Simulation summary

Ni7Pt in Cmmm, no. 65, +2.4% (001) biaxial strain, out-of-plane dimension fixed
functional: DFT-PBEsol
magnetization M: 0.62 μB/atom

HfAgBaNaS4 in P-42c, no. 112
functional: DFT-r2SCAN
electron effective mass m*: 0.87 m_0

BaSr2Ag4 in Immm
functional: r2SCAN+SOC
N(E) within ~0.2 eV of EF: 0.474 states/eV per atom

SiS2 in P6322, no. 182
functional: HSE06+D3(BJ)
remark: doubtful: it includes the strain energy of another functional's geometry
ΔEf: -0.50 eV per atom
experiment: SiS2 (Ibam): formation enthalpy -250.6 kJ/mol (298 K)

Zr2VSb in P4/mmm, on the lattice of Zr2NbSb
functional: PBEsol+DMFT
calculated electronic band gap: 0.00 eV

C4H10N2O2 in Pnma, +1.6% biaxial strain in the (100) plane
functional: r2SCAN+D3(BJ)
cell volume per atom: 9.5 Å³ per atom
experiment: unstrained C4H10N2O2 (Pnma): volume 10.03 Å³/atom (293 K, diffraction)

Sr6SiGeO2 in P4/mmm, no. 123
functional: DFT-HSE06
remark: without LO-TO splitting
top zone-centre optical mode: 384 1/cm

Hf3Ca4O10 in I4/mmm, no. 139
functional: DFT-r2SCAN
calculated electronic band gap: 4.13 eV

Cu3Ni4 in I4/mmm, no. 139, in the unit cell of Zn4Cu3
functional: DFT-HSE06
remark: doubtful: it relaxed to a cell whose proportions differ from the given one's by over 8%
N(E) within ~0.2 eV of EF: 0.304 states/eV per atom
spin polarization near EF: -20.25 %
maximum local spin moment: 0.936 Bohr magnetons

Zr3PtS6Se2 in R-3m, no. 166
functional: DFT-HSE06
cell volume per atom: 23.3 Å³ per atom

Zn4MgS3Se2 in R3m, no. 160
functional: HLE17
mh* (harmonic average over directions): 0.546 m_0

VWNb2S8 in Pmm2, no. 25
functional: HSE06+D3(BJ)
calculated electronic band gap: 0.00 eV

GaHgTe2 in I4/mcm, no. 140
functional: PET-MAD-S 1.6 (machine-learned potential)
wavenumber of the lowest-lying optical phonon at the Brillouin zone centre (negative if imaginary): -27.56 1/cm

Ag4Y3LaO4 in I4mm, no. 107, (100) plane strained biaxially by -1%
functional: AM05
calculated electronic band gap: 0.00 eV

AgAu6Nb in C2/m, no. 12
functional: DFT-PBEsol
ΔEf: -0.07 eV per atom

Au3Co3Fe in R3m, no. 160
functional: EAM (force field)
C44: 44.74 GPa
Poisson's ratio (Voigt–Reuss–Hill average): 0.371
aggregate compressional wave velocity VP: 4.034 km/s
aggregate shear-wave velocity VS: 1.829 km/s
Debye temperature ΘD from the average sound velocity: 255.9 K

Al4NiCo5Ta2 in I4/mmm, no. 139
functional: DFT-PBEsol
incompressibility: 207 GPa

β-Cr2N in P-31m, at 12 GPa
functional: LAK
N(E) within ~0.2 eV of EF: 0.973 states/eV per atom

ordered TaGa0.75Al0.25 in Pmm2, no. 25, +0.5% [001] uniaxial strain
functional: MACE-MPA-0 (machine-learned potential)
cell volume per atom: 16.4 Å³ per atom

PbCdTl2S4 in P4/nbm, no. 125
functional: revPBE0
calculated electronic band gap: 1.41 eV

GaTlSSe in P63mc, no. 186, +3.6% [11-20] uniaxial strain
functional: SCAN0
calculated minimum direct energy gap: 1.500 eV

kesterite Cu2ZnSnSe4 in I-4, -3% uniaxial strain along [100]
functional: vdW-DF2
E(ε) − E(0): 2.434 meV per atom
uniaxial stress σ (positive in tension): -0.942 GPa

Cs2N3Cl in P4/mbm, no. 127
functional: rSCAN
remark: doubtful
mh* (harmonic average over directions): 2.775 m_0

Sn2InPd3Sb6 in R-3, no. 148
functional: BEEF-vdW
ΔEf: -0.17 eV per atom